First-principles data

formula  space group  case  expt.  theory  remark  result
orthorhombic F2Ge  P2_12_12_1  -  a = 4.682, b = 5.158, c = 8.312 Å (diffraction, on the paper's own axes)  r2SCAN+rVV10  -  lattice constant a 4.471 Å; unit-cell edge length b 5.108 Å; lattice parameter c 8.016 Å
tetragonal Al5CoNi2Ru2  P4/mmm  Mo replacing Ru, 1 out of 8  -  DFT (PBEsol)  doubtful: the cell isn't fully relaxed  average DOS within approximately ±0.4 eV of the Fermi level 0.490 states/eV per atom; spin polarization around the Fermi energy 3.69 %; net magnetic moment of the simulation cell (spin only) 1.861 μB; largest single-site spin moment (m_max) 0.481 μB
monoclinic NiYZn3  P2_1/m  -  -  PBEsol+DMFT  -  theoretical electronic band gap 0.00 eV
trigonal AuMgP(11-20) surface  P3m1  10.3 Å thick film  -  DFT (r2SCAN)  -  CBM depth below vacuum 4.59 eV
Al2B4N5As  Cm  -  -  DFT (r2SCAN)  -  lattice constant a 15.01 Å; unit-cell edge length b 2.882 Å; lattice parameter c 5.013 Å
tetragonal InPt8(100) surface  I4/mmm  12.6 Å thick film  -  DFT (PBEsol)  -  surface energy γ 2.32 J/m²
tetragonal In5MgNi  P4/mmm  -  -  HISS  -  average DOS within approximately ±0.4 eV of the Fermi level 0.332 states/eV per atom
SrHfP2  R3m  Sb substituting for P (6-fold site), 1 in 14  -  hybrid DFT (HSE06)  -  average DOS within approximately ±0.4 eV of the Fermi level 0.089 states/eV per atom
rhombohedral Ga4HgSb4Te(11-20) surface  R3m  8.7 Å thick film  -  DFT (LDA)  -  CBM depth below vacuum 4.23 eV
WAs2  C2/m  -  -  r2SCAN+SOC  doubtful: it includes the strain energy of another functional's geometry  formation energy per atom -0.06 eV per atom
orthorhombic CGaTi3  Cmmm  neutral native Ti interstitial, 30-atom host supercell, chemical potentials taken from the elemental phases  -  r2SCAN+D3(BJ)-ATM  -  defect formation enthalpy ΔHf 2.38 eV
Na2Pb2S3  C2/m  -  -  DFT (r2SCAN)  -  theoretical electronic band gap 1.49 eV
tetragonal Ca5In  P4/mmm  Ag replacing In, 1 out of 4  -  DFT (r2SCAN)  -  lattice volume change on a per-atom basis -0.752 %
tetragonal CdMg2O4Zn  P-4m2  neutral antisite Zn on the Cd sublattice, 32-site supercell  -  M06-SX  -  theoretical largest spacing between adjacent energy levels near the Fermi level 3.289 eV; theoretical energy gap between occupied and unoccupied states 3.289 eV
monoclinic FLuO3Se(010) surface  P2_1/m  13.8 Å thick film  -  DFT (PBEsol)  -  surface energy γ 0.44 J/m²
tetragonal AuPd2Zr(100) surface  I4/mmm  8.1 Å thick film  -  DFT (r2SCAN)  -  mean nearest-neighbor separation 2.792 Å; film thickness (nucleus to nucleus) 6.273 Å; shortest interatomic contact 2.760 Å
tetragonal La2MnPt9  P4/mmm  neutral antisite Mn on the Pt sublattice (site 1 of 4), 24-site supercell  -  PBEsol+DMFT  -  largest screened d-shell local moment in the paramagnetic phase 4.032 μB; largest instantaneous d-shell moment m_inst 4.122 μB
orthorhombic GaIn4N5  Imm2  neutral H interstitial, 30-atom host supercell, chemical potentials taken from the elemental phases  -  r2SCAN+D3(BJ)-ATM  -  defect formation enthalpy ΔHf 0.71 eV
monoclinic Ir2NP3  P2_1  -  -  SevenNet-l3i5 (machine-learned potential)  doubtful: it relaxed to a cell whose proportions differ from the given one's by over 8%  formation energy per atom -0.33 eV per atom
tetragonal Cu2Si2Sr  I4/mmm  -  -  DFT (PBEsol)  -  average DOS within approximately ±0.4 eV of the Fermi level 0.333 states/eV per atom
orthorhombic BaLaNO  Pmc2_1  neutral native N interstitial, 32-site supercell  -  hybrid DFT (HSE06)  -  theoretical largest spacing between adjacent energy levels near the Fermi level 1.422 eV; theoretical energy gap between occupied and unoccupied states 1.422 eV; net magnetic moment of the simulation cell (spin only) 1 μB; largest single-site spin moment (m_max) 0.194 μB
monoclinic Al7Y3Zn4  C2/m  Ga replacing Zn (9-fold site), 1 out of 12  -  r2SCAN+SOC  -  average DOS within approximately ±0.4 eV of the Fermi level 0.334 states/eV per atom
MgTi5  P-6m2  neutral Ti-on-Mg antisite, 24-atom cell  -  DFT (r2SCAN)  -  maximum host-atom displacement 0.098 Å
rhombohedral Pb4SeSnTe4  R-3m  -  -  PET-OMat-S (machine-learned potential)  -  bulk modulus 38 GPa
rhombohedral BiMg2O6Sc  R3  Sn replacing Sc, 1 out of 7  -  hybrid DFT (HSE06)  doubtful: it includes the strain energy of another functional's geometry  ΔE_sub 5.81 eV
NaHf3O6  Cm  -  -  SevenNet-0 (machine-learned potential)  -  G_VRH 41.59 GPa; Hill-averaged Young's modulus 113.0 GPa; maximum zone-centre vibrational frequency of the computational cell 443.3 cm-1; ν_VRH 0.358; polycrystalline P-wave velocity 4.729 km/s; transverse wave speed cT in a polycrystalline solid 2.226 km/s
CuTeSe  P213  (110) surface, 8.9 Å film  -  rev-vdW-DF2  doubtful: it includes the strain energy of another functional's geometry  surface energy γ 0.47 J/m²
BeCdHgS3  P3m1  (11-20) surface, 7.8 Å film  -  vdW-DF3-opt1  doubtful: it includes the strain energy of another functional's geometry  surface energy γ 0.30 J/m²
orthorhombic Al3PtTi2(010) surface  Cmmm  12.0 Å thick film  -  r2SCAN+SOC  doubtful: it includes the strain energy of another functional's geometry  surface energy γ 1.97 J/m²
Ti2WB2  -  (100) film, about 9 Å thick (on the ordered crystal's own axes), with Zr for the outermost Ti  -  DFT (PBEsol)  -  theoretical electronic band gap 0.00 eV
BaCu2Rh  -  slab model of the (11-20) surface, roughly 8 angstroms thick, using the ordered phase's crystallographic axes, outermost copper atoms replaced by nickel  -  DFT (PBEsol)  -  workfunction 3.44 eV
cubic Fe5Rh3  Im-3m  -  -  TM  doubtful: it includes the strain energy of another functional's geometry  formation energy per atom -0.05 eV per atom